With DFT-r2SCAN, we obtain for the (010) surface of Hg2As3Br (C2/c) (9.3 Å film) a workfunction of 5.4 eV.
Calculations on Pb₂MgSe₃(10-10) surface (P-3m1) (t_film = 3.6 Å) with DFT-PBEsol yield an EA of 3.9 eV.
As measured, PdCo (phase not stated) has an ordered moment of 2 μB (for Co, neutron diffraction). With WC, we obtain for PdCo (P-6m2) a density of states N(E) averaged over approximately E_F ± 0.4 eV of 1.098 states/eV per atom, a spin polarization around the Fermi energy of -59.73 % and a max. atomic spin moment m_s of 2.018 μ_B.
Calculations on substitutional Zr on the Ta site (Zr_Ta) in V₃Ta₂Hf₂C₇ (R-3m) (16.7% Zr-doped) with rMS-RPBEl yield a density of states N(E) averaged over approximately E_F ± 0.4 eV of 0.393 states/eV per atom.
Calculations on thorium disulphide(311) surface (Fm-3m) (t_film = 11.9 Å) with DFT-HSE06 yield a surface energy γ of 1.0 J m-2.
Calculations on substitutional Ge on the Si site (GeSi) in orthorhombic Pt₃Si (1-in-8 replacement) with DFT-HSE06 yield a density of states N(E) averaged over approximately E_F ± 0.4 eV of 0.208 states/eV per atom.
With HISS, we obtain for BiCuCa(010) surface (Pnma) (t_film = 6.9 Å) an ionization potential of 4.1 eV.
With HSEsol, we obtain for a film, in (110) orientation, of Pb₃S₂I₂ (thickness ≈ 12 Å, indices referred to the ordered cell, Sn substituted for the outermost Pb) an ionization potential of 6.1 eV.
Calculations on the (100) surface of RuAl2 (Fddd) (8.2 Å film) with DFT-r2SCAN yield a workfunction of 4.7 eV.
Calculations on Ga₂Co₂Ge(10-10) surface (P-3m1) (t_film = 6.8 Å) with DFT-HSE06 yield a density of states N(E) averaged over approximately E_F ± 0.2 eV of 0.466 states/eV per atom.
Calculations on Y₃O₄Br (Cmcm) with r2SCAN+D3(BJ)-ATM yield a calculated maximum gap around the Fermi energy of 4.989 eV and a calculated E_LUMO − E_HOMO of 4.989 eV.
With SCAN, we obtain for V6CrRu (P4/mmm) a density of states N(E) averaged over approximately E_F ± 0.4 eV of 1.069 states/eV per atom.
Calculations on the (11-20) surface of ScPtNiGa (P-6m2) (8.3 Å film) with DFT-r2SCAN yield a workfunction of 4.3 eV.
With DFT-r2SCAN, we obtain for LaAu2In (P63/mmc) a calculated energy gap of 0.0 eV.
Calculations on substitutional Cl on the N site (ClN) (site 1 of 4) in Ti₆ZrN₇ (I4/mmm) (14.3% Cl-doped) with PBEsol+DMFT yield a maximum PM-phase persistent d-shell moment of 0.155 μ_B and a largest equal-time local magnetic moment of any d shell of 1.581 μ_B.
Calculations on a neutral Sr vacancy defect (VSr) (site 1 of 3) in RuTiSr₃O₇ (I4mm) (supercell of 48 atoms) with DFT-PBEsol (remark: doubtful: the cells may be in different spin or electronic states, so their differences needn't come from the stated change) yield a spin polarization around the Fermi energy of 2.16 % and a net μ_spin per cell of 0.211 μ_B.
With rVV10, we obtain for VMo₂Se₆ (Cm) a formation energy of -0.6 eV atom⁻¹.
With MS-PBEl, we obtain for Mg4Rh5Zn (P4/mmm) a density of states N(E) averaged over approximately E_F ± 0.2 eV of 0.530 states/eV per atom.
Calculations on Ba₂PoMnO₆(110) surface (Fm-3m) (t_film = 11.6 Å) with vdW-DF-C09 (remark: not the ground state) yield an ionization potential of 3.7 eV.
Experimentally, TiRh3 (Pm-3m) has a volume of 13.96 Å³/atom (diffraction). With DFT-PBEsol, we obtain for TiRh₃ (Pmmn) a mean atomic volume of 14 A^3/atom.
Calculations on substitutional Se on the Ir site (SeIr) in pyrite iridium(IV) oxide (25% Se-doped) with DFT-r2SCAN (remark: doubtful) yield a doped-site bond distance d_avg, averaged over the 6 nearest neighbours of 2.049 angstrom and a per-atom volume change ΔV/V_0 of 2.200 %.
Calculations on Ag₃Ti₄(110) surface (I4/mmm) (t_film = 4.1 Å) with DFT-PBEsol yield a surface energy γ of 1.8 J m-2.
With DFT-r2SCAN, we obtain for a neutral N-on-Ga antisite defect (NGa) (4-fold site) in Ga₅Ba₆N (R-3c) (supercell of 24 atoms) a density of states N(E) averaged over approximately E_F ± 0.4 eV of 0.531 states/eV per atom.
Calculations on Zn₂AgAu₂Sr(11-20) surface (P-3m1) (t_film = 4.5 Å) with optPBE-vdW (remark: doubtful) yield a density of states N(E) averaged over approximately E_F ± 0.2 eV of 0.340 states/eV per atom.
Calculations on In₂IrBa(11-20) surface (R3m) (t_film = 9.3 Å) with DFT (LDA) (remark: doubtful: it includes the strain energy of another functional's geometry) yield a surface energy γ of 1.0 J m-2.
With DFT-HSE06, we obtain for a neutral Sc-on-Mg antisite (next to 8 Mg and 4 Sc) in Mg5Sc4 (I4/mmm) (27-atom cell) (remark: doubtful: the average over energy may be far from the value at the Fermi level itself, and can even change the other way) a density of states N(E) averaged over approximately E_F ± 0.4 eV of 0.750 states/eV per atom.
Calculations on a neutral Mg vacancy (site 1 of 3) in Mg3CdZn3O7 (Cm) (28-atom cell) with HSEsol (remark: doubtful: the run may have ended in a false, metastable or unconverged electronic or spin state) yield a net μ_spin per cell of 2 μ_B.
Calculations on Ga₂AgRh₂ (P4/mbm) with vdW-DF3-opt1 yield a density of states N(E) averaged over approximately E_F ± 0.4 eV of 0.390 states/eV per atom.
With SevenNet-l3i5 (machine-learned potential), we obtain for a neutral interstitial H atom (Hᵢ) in Cu₄Ni₃ (I4/mmm) (Cu-rich limit, 35-atom supercell) a formation enthalpy of 0.3 eV.
Calculations on the (100) surface of SnTe5 (P2/m) (16.4 Å film) with optB86b-vdW yield a density of states N(E) averaged over approximately E_F ± 0.2 eV of 0.748 states/eV per atom.
Calculations on FeCoScGe₂(100) surface (I-4m2) (t_film = 3.9 Å) with DFT-HSE06 yield a calculated energy gap of 0.0 eV.
Calculations on substitutional Sr on the Ba site (SrBa) in Zn₂Ba (Imma) (1-in-8 replacement) with DFT-PBEsol yield an energy of substitution of 0.0 eV.